Sr2ZnGe2OS6 (P-421m): theory against experiment

### Volume
| source | value | notes |
|---|---|---|
| experiment | 22.92 Å³/atom | 293 K, diffraction |
| r2SCANh | 23 Å³/atom | calculated |
| r2SCAN+rVV10 | 22.69 Å³/atom | calculated |
| r²SCAN | 23.06 Å³/atom | calculated |
| HSE | 23.24 Å³/atom | calculated |
| GGA-PBEsol | 22.44 Å³/atom | calculated |
| vdW-DF3-opt2 | 22.65 Å³/atom | calculated |
| SevenNet-0 (machine-learned potential) | 23.69 Å³/atom | calculated |

### Lattice constant a
| source | value | notes |
|---|---|---|
| experiment | 9.431 Å | 295 K, powder X-ray diffraction |
| experiment | 9.432 Å | single crystal, 296 K, single-crystal X-ray diffraction |
| HSE | 9.47 Å | calculated |
| r²SCAN | 9.449 Å | calculated |

### Band gap
| source | value | notes |
|---|---|---|
| experiment | 3.73 eV | tetragonal |
| DFT-LDA | 2.27 eV | calculated |
| r²SCAN | 2.87 eV | calculated |
| vdW-DF3-opt2 | 2.21 eV | calculated |
| DD-r2SCANH with spin-orbit coupling | 4.38 eV | calculated |
| HSE | 3.59 eV | calculated |
| r2SCANh | 3.60 eV | calculated |
| DD-PBE0 | 4.12 eV | calculated |
| r2SCAN+rVV10 | 2.84 eV | calculated |
| GGA-PBEsol | 2.28 eV | calculated |
| GW (G0W0 from r2SCAN) | 4.33 eV | calculated |